Computed values

| formula | symmetry | system | theory | remark | result | experiment |
|---|---|---|---|---|---|---|
| D022 VAl3 | I4/mmm | - | PET-MAD-S 1.6 (machine-learned potential) | - | formation energy per atom -0.33 eV/atom | formation enthalpy -111 kJ/mol (at 298 K, by calorimetry) |
| Ba3VRhO6 | C2/c | - | PBE+U | - | net magnetization 0.18 Bohr magnetons per atom | - |
| iron manganese boride Fe3MnB2 | Fmm2 | - | DFT (PBE) | - | D(E) averaged from about 0.2 eV below to about 0.2 eV above EF 0.735 states/eV per atom; spin polarization near the Fermi level -9.27 %; largest atomic spin magnetic moment 1.896 Bohr magnetons | - |
| Zn2SnGeO6 | R3 | - | DFT (PBE) | - | average electron effective mass 0.20 m_0 | - |
| YPb3 intermetallic | Pm-3m | - | optB88-vdW | - | mean Fermi speed 5.741 10⁵ m/s; shear modulus (VRH average) 10.19 GPa; Hill Young's modulus EH 28.69 GPa; elastic stiffness c11 57.10 GPa; elastic stiffness c12 49.28 GPa; elastic stiffness c44 18.93 GPa | - |
| Lu | P63/mmc | - | PET-OMAD-S (machine-learned potential) | without LO-TO splitting | highest Γ-point phonon frequency 112 cm^-1 | - |
| lanthanum scandate (LaScO3) | P3m1 | in the unit cell of LaYO3 | B3LYP | - | calculated VBM–CBM gap 5.26 eV | unstrained LaScO3 (Pnma): band gap 6.0 eV (onset of optical conductivity) |
| Mg6Se5Te | P3m1 | - | revPBE | - | hole conductivity effective mass (directional harmonic mean) 0.541 m_0 | - |
| gallium aluminum antimonide GaAlSb2 | P-4m2 | at a pressure of 2 GPa | WC | - | calculated direct band gap 0.462 eV | - |
| InScNP | P3m1 | +0.75% (0001) biaxial strain | DFT (PBE) | doubtful | mean electronic dielectric constant ε∞ 8.964 | - |
| germanium monosulfide (GeS) | - | sheet, uniaxial strain of -1.2% in the sheet plane, transverse to the shortest primitive vector | HSEsol | doubtful: the step to a band edge, which was taken from another method's bands, may not hold here | calculated VBM–CBM gap 1.92 eV | - |
| In3PAs2 | Pmm2 | - | DFT (PBEsol) | - | Debye temperature derived from elastic moduli 251.5 K | - |
| wurtzite silicon carbide | - | initial structure: wurtzite | PBEsol+D3(BJ) | - | calculated direct band gap 3.855 eV | SiC (3C, F-43m): smallest direct gap 6.0 eV (298 K) |
| wolframite-type ScTaO4 | P2/c | -3% biaxial strain in the (001) plane | DFT (PBEsol) | without LO-TO splitting | highest Γ-point phonon frequency 852 cm^-1 | - |
| RbNbO3 | Pm-3m | - | GW (G0W0 from PBE) | - | calculated direct band gap 2.769 eV | - |
| LaOs3Pb2 intermetallic | P6/mmm | at a pressure of 3 GPa | optB88-vdW | - | D(E) averaged from about 0.2 eV below to about 0.2 eV above EF 1.284 states/eV per atom | - |
| platinum silicide (PtSi) | F-43m | - | PW91 | - | D(E) averaged from about 0.2 eV below to about 0.2 eV above EF 0.415 states/eV per atom; mean Fermi speed 9.374 10⁵ m/s | - |
| Li2AsTaO6 | R3 | - | MACE-MPA-0+D3(BJ) (machine-learned potential) | - | bulk modulus B0 90 GPa | - |
| HfVS4 | C2/m | spins alternating (010) planes | HSEsol | - | calculated VBM–CBM gap 0.00 eV | - |
| L12 Pt3Ga | - | +1.5% uniaxial strain parallel to [111] | r²SCAN+rVV10 | - | calculated VBM–CBM gap 0.00 eV | - |
| PdAl2 intermetallic | Fm-3m | - | DFT (PBEsol) | - | wavenumber of the lowest-lying optical phonon at the Brillouin zone centre (negative if imaginary) 242.5 cm^-1 | - |
| scandium indium gallium oxide ScIn2GaO6 | R3 | ε_biax = +1.5% in the (0001) plane, all other strains zero | DFT (PBEsol) | - | hole conductivity effective mass (directional harmonic mean) 1.716 m_0; strain energy per atom 6.853 meV/atom; mean in-plane stress (negative in compression) 6.511 GPa | - |
| tetragonal PTO | - | +3.6% (100) biaxial strain | DFT (PBEsol) | - | mean electronic dielectric constant ε∞ 6.782; n∞ (orientational average) 2.604 | unstrained PbTiO3 (P4mm): electronic permittivity 6.25; unstrained PbTiO3 (tetragonal, P4mm): refractive index 2.75 (at 589 nm) |
| double perovskite Ba2ScNbO6 | - | - | DFT (PBEsol) | - | volume 13.7 Å³/atom | - |
| WMoSe2Te2 | P-6m2 | - | DFT-LDA | - | average electron effective mass 0.67 m_0 | - |
| vanadium nitride (VN) | P4/nmm | - | PET-MAD-S 1.6 (machine-learned potential) | - | energy difference ΔE vs. the rock salt (B1) structure -24.72 meV/atom | - |
| scandium nickel selenide Sc2NiSe4 | Fd-3m | - | PET-OMat-S (machine-learned potential) | not the ground state | elastic stiffness c11 70.77 GPa; elastic stiffness c12 52.11 GPa; elastic stiffness c44 -14.57 GPa | - |
| CoCl2 | - | sheet, +0.75% uniaxial strain along a shortest lattice vector | HSE03 | - | CBM depth below vacuum 4.08 eV | - |
| zirconium dioxide (ZrO2) | Pca21 | at a pressure of 7.5 GPa | r2SCAN meta-GGA | - | calculated direct band gap 4.532 eV | ZrO2 (monoclinic, P21/c) at ambient pressure: smallest direct gap 5.3 eV (electron energy loss spectroscopy) |
| gallium aluminum arsenide GaAlAs2 | Cm | - | DFT (PBE) | - | calculated direct band gap 0.835 eV | - |
| CsRbTiBr3I3 | C2 | - | rSCAN | - | calculated direct band gap 0.975 eV | - |
| Mg5S4Se | Imm2 | - | r2SCAN meta-GGA | - | volume 23.3 Å³/atom | - |